Calculated properties

When Sr₂TaPbO₆ [P4/mmm, No. 123] (at 5 GPa) is calculated with DFT (LDA), the volume is 14.2 A^3/atom.
We ran DFT-PBEsol on TaWSi₂ [R3̄m, No. 166] and found that its volume is 16.1 A^3/atom.
We ran AM05 on beta-Mg₂Si and found that its volume is 21.4 A^3/atom. When it is measured, the volume is 21.34 Å³/atom (diffraction).
We ran DFT-PBEsol on Ba3Al2Si2 [Immm] (+0.5% biaxial strain in the (001) plane) and found that its volume is 30.6 A^3/atom. Experiment gives unstrained Ba3Al2Si2 (Immm) a volume of 29.86 Å³/atom (diffraction).